Simulation summary

Task: estimate the PBE result for LaAs (P6_3/mmc, No. 194) (input structure: wurtzite (B4)).
Answer: volume 36 Å³/atom
When LaAs (Fm-3m) is measured, the volume is 29.09 Å³/atom (diffraction).